PBE predicts that monoclinic FeCoNi [P2/m] (+1.6% uniaxial strain along [001], other dimensions held) has an average DOS within approximately ±0.2 eV of the Fermi level of 0.834 states/eV per atom, a spin polarisation near the Fermi level of -63.34 %, a largest local spin magnetic moment μ_spin of 2.675 μB, an elastic strain energy of 2.945 meV atom⁻¹ and a longitudinal stress in uniaxial tension (+) or compression (−) of 5.383 GPa.
PBEsol predicts that rutile CrO2 [P42/mnm] (-2.4% biaxial strain in the (110) plane) has an average DOS within approximately ±0.2 eV of the Fermi level of 0.283 states/eV per atom, a spin polarisation near the Fermi level of 99.84 %, a largest local spin magnetic moment μ_spin of 1.989 μB and a mean biaxial stress (tension positive) of -17.51 GPa.
PBE predicts that cubic TiCo [Pm3̄m] has an average DOS within approximately ±0.2 eV of the Fermi level of 0.939 states/eV per atom, a mean Fermi velocity ⟨vF⟩ of 3.366 10⁵ m/s, a spin polarisation near the Fermi level of 36.37 % and a largest local spin magnetic moment μ_spin of 0.889 μB.
PBE gives orthorhombic W₂Ta [Fmmm] an average DOS within approximately ±0.2 eV of the Fermi level of 0.463 states/eV per atom and a mean Fermi velocity ⟨vF⟩ of 7.434 10⁵ m/s.
PBEsol predicts that cubic Ti₄CN₃ [Pm3̄m] (at 2.5 GPa) has an average DOS within approximately ±0.2 eV of the Fermi level of 0.360 states/eV per atom.
PW91 predicts that an ultrathin sheet of TiOCl (on the lattice of VOCl) has an average DOS within approximately ±0.2 eV of the Fermi level of 0.481 states/eV per atom.
PBE predicts that rhombohedral TiTaC₂ [R3̄m] (-3% biaxial strain in the (0001) plane) has an average DOS within approximately ±0.2 eV of the Fermi level of 0.287 states/eV per atom and a mean Fermi velocity ⟨vF⟩ of 7.066 10⁵ m/s.
LDA gives an ultrathin sheet of MoTe₂ (+1.5% uniaxial strain along a shortest lattice vector) (remark: doubtful) an average DOS within approximately ±0.2 eV of the Fermi level of 0.212 states/eV per atom.
PBE predicts that cubic Li₂IrIn [F4̄3m] (at 5 GPa) has an average DOS within approximately ±0.2 eV of the Fermi level of 0.302 states/eV per atom and a mean Fermi velocity ⟨vF⟩ of 8.156 10⁵ m/s.
r²SCAN predicts that Pt2Co2SiGe3 [Pm] has an average DOS within approximately ±0.2 eV of the Fermi level of 0.177 states/eV per atom.
r²SCAN+rVV10 gives Hf3Zr3C4 [P3m1] an average DOS within approximately ±0.2 eV of the Fermi level of 0.228 states/eV per atom.
r²SCAN predicts that tetragonal CsPtGe₃ [I4mm] (remark: doubtful) has an average DOS within approximately ±0.2 eV of the Fermi level of 0.398 states/eV per atom.
LDA (VWN) predicts that trigonal CoCu₂ [P3̄m1] (on the lattice of PtCu2) has an average DOS within approximately ±0.2 eV of the Fermi level of 1.022 states/eV per atom, a mean Fermi velocity ⟨vF⟩ of 3.248 10⁵ m/s, a spin polarisation near the Fermi level of -65.55 % and a largest local spin magnetic moment μ_spin of 1.730 μB.
WC predicts that rhombohedral Cu₂Pt [R32] has an average DOS within approximately ±0.2 eV of the Fermi level of 0.518 states/eV per atom.
revTPSS gives D019 Fe₃Ge [P6₃/mmc] an average DOS within approximately ±0.2 eV of the Fermi level of 0.549 states/eV per atom, a spin polarisation near the Fermi level of -23.14 % and a largest local spin magnetic moment μ_spin of 2.172 μB. In the lab, it shows an ordered moment of 2 μB (hexagonal kagome, Mn3Sn type, for Fe).
LAK gives hexagonal LaCu₂ [P6/mmm] (at 1.5 GPa) an average DOS within approximately ±0.2 eV of the Fermi level of 0.569 states/eV per atom and a mean Fermi velocity ⟨vF⟩ of 5.682 10⁵ m/s.
LDA predicts that tetragonal ScTa [P4/mmm] has an average DOS within approximately ±0.2 eV of the Fermi level of 1.198 states/eV per atom and a mean Fermi velocity ⟨vF⟩ of 3.548 10⁵ m/s.
RPBE gives trigonal Zr₃S₂Se₄ [P3̄m1] (on the lattice of Pt3S2Se4) an average DOS within approximately ±0.2 eV of the Fermi level of 0.155 states/eV per atom.
SCAN predicts that cubic TaCd₃ [Pm3̄m] (+1% biaxial strain in the (001) plane) has an average DOS within approximately ±0.2 eV of the Fermi level of 0.347 states/eV per atom and a mean Fermi velocity ⟨vF⟩ of 5.603 10⁵ m/s.
r²SCAN predicts that CaAl2Si2 [P-3m1] (on the lattice of SrAl2Si2) has an average DOS within approximately ±0.2 eV of the Fermi level of 0.066 states/eV per atom.
PBEsol gives rock-salt ScSe [Fm-3m] an average DOS within approximately ±0.2 eV of the Fermi level of 0.594 states/eV per atom and a mean Fermi velocity ⟨vF⟩ of 6.671 10⁵ m/s.
PBEsol predicts that Ag2MnGeTe4 [I-42m] (remark: not the ground state) has an average DOS within approximately ±0.2 eV of the Fermi level of 0.370 states/eV per atom, a spin polarisation near the Fermi level of 25.53 % and a largest local spin magnetic moment μ_spin of 3.947 μB.
WC gives rhombohedral Hf₂CO [R3̄m] an average DOS within approximately ±0.2 eV of the Fermi level of 0.263 states/eV per atom and a mean Fermi velocity ⟨vF⟩ of 7.252 10⁵ m/s.
PBE predicts that C11b WSi₂ (-2.4% biaxial strain in the (001) plane, other dimensions held) has an average DOS within approximately ±0.2 eV of the Fermi level of 0.093 states/eV per atom, an elastic strain energy of 28.30 meV atom⁻¹ and a mean biaxial stress (tension positive) of -14.52 GPa.
LDA gives orthorhombic CSi₅ [Imm2] an average DOS within approximately ±0.2 eV of the Fermi level of 0.067 states/eV per atom, a G_VRH of 81.20 GPa and a Hill Young's modulus EH of 198.9 GPa.
PBE predicts that hexagonal NbWSe₄ [P6̄m2] has an average DOS within approximately ±0.2 eV of the Fermi level of 0.452 states/eV per atom.
optB88-vdW gives FeB-type TiSi [Pnma] (at 20 GPa) an average DOS within approximately ±0.2 eV of the Fermi level of 0.270 states/eV per atom.
LDA gives cubic PtCoGe [F4̄3m] an average DOS within approximately ±0.2 eV of the Fermi level of 0.554 states/eV per atom and a mean Fermi velocity ⟨vF⟩ of 5.134 10⁵ m/s.
r²SCAN predicts that orthorhombic NiB [Cmcm] has an average DOS within approximately ±0.2 eV of the Fermi level of 0.263 states/eV per atom and a mean Fermi velocity ⟨vF⟩ of 5.239 10⁵ m/s.
PW91 gives rhombohedral SrFe₂ZrO₆ [R32] an average DOS within approximately ±0.2 eV of the Fermi level of 0.433 states/eV per atom, a spin polarisation near the Fermi level of -75.14 % and a largest local spin magnetic moment μ_spin of 2.575 μB.
TPSS predicts that α-SnO [P4/nmm] (-0.75% biaxial strain in the (001) plane) has an average DOS within approximately ±0.2 eV of the Fermi level of 0.045 states/eV per atom.
rev-vdW-DF2 gives orthorhombic NbNBr [Pmn2₁] (on the lattice of NbNCl) an average DOS within approximately ±0.2 eV of the Fermi level of 0.429 states/eV per atom.